With AM05, we obtain for BaAs2B2O7 [R32] a volume of 12.9 Å³ per atom. With GAM, we obtain for TaO$_2$F [Imma] a volume of 15.4 Å³ per atom. Calculations on ZrVSb [I4/mmm] with PBEsol yield a volume of 19.0 Å³ per atom. Calculations on Cu$_2$AuSn$_2$ [P3m1] (at 3 GPa) with r2SCAN yield a volume of 18.0 Å³ per atom. Calculations on Cu$_3$PSe$_4$ [P-43m] with PBEsol yield a volume of 20.1 Å³ per atom. When Cu3PSe4 (Pmn21) is measured, the volume is 20.39 Å³/atom (diffraction). Calculations on Tl2CdGeS4 [I-42m] with r2SCAN+SOC yield a volume of 25.1 Å³ per atom. Calculations on Mg$_2$CuGaSe$_4$ [I-42m] with BEEF-vdW yield a volume of 25.2 Å³ per atom. With GFN1-xTB (tight binding), we obtain for Sn$_2$GeSi [Pmm2] (uniaxial strain ∥ [010]: -1.5%) a volume of 27.5 Å³ per atom. Calculations on BaCa$_4$O$_5$ [C2/m] with rigid-ion Morse (force field) yield a volume of 14.9 Å³ per atom. Calculations on Fr$_4$BiAsP$_4$ [Fmm2] with r2SCAN yield a volume of 41.8 Å³ per atom. With SevenNet-l3i5+D3(BJ) (machine-learned potential), we obtain for SrCaSF$_2$ [I4mm] ((1,1) superlattice) a volume of 17.9 Å³ per atom. Calculations on GeS2 [P41212] with PBEsol yield a volume of 23.0 Å³ per atom. Experimentally, GeS2 (I-42d) has a volume of 22.88 Å³/atom (diffraction). Calculations on SrNi$_2$Si$_2$N [I4/mmm] (uniaxial strain ∥ [100]: +1%) with HSE06 yield a volume of 14.4 Å³ per atom. With SevenNet-0 (machine-learned potential), we obtain for CsSnF$_3$ [R3c] a volume of 23.9 Å³ per atom. Experimentally, CsSnF3 (P21/c) has a volume of 22.72 Å³/atom (296 K, diffraction). With PET-MAD-S 1.6 (machine-learned potential), we obtain for MoWGe2Si2 [C2/m] a volume of 14.1 Å³ per atom. With r2SCAN+D3(BJ)-ATM, we obtain for Ba$_4$Pt$_2$ZnCuSb$_4$ [Imm2] (uniaxial strain ∥ [001]: -3%) a volume of 29.3 Å³ per atom.